{"compound": "SrCaTi2O6", "space_group": "P4/mmm", "method": "r2SCAN", "volume per atom [A^3/atom]": 11.7}
{"compound": "SrCr2As2", "space_group": "I4/mmm", "system": "+3.6% uniaxial deformation along [001], cell otherwise fixed", "method": "PBE", "calculated band gap Eg [eV]": 0.00, "experiment": "unstrained SrCr2As2 (I4/mmm): band gap = 0 eV (metallic, no gap)"}
{"compound": "cubic BAs", "space_group": "F-43m", "system": "[001]–[110] shear strain: +2.25%", "method": "PET-OMat-S (machine-learned potential)", "remark": "without LO-TO splitting", "maximum zone-center phonon frequency (no LO-TO splitting) [cm^-1]": 695, "experiment": "unstrained BAs (zinc blende, F-43m): highest zone-centre phonon = 697.7 cm⁻¹ (single crystal, Raman spectroscopy)"}
{"compound": "WMoO6", "space_group": "Cmcm", "system": "Cmcm-type order, 67% pairs of dissimilar atoms", "method": "PET-OMat-S (machine-learned potential)", "volume per atom [A^3/atom]": 14.3}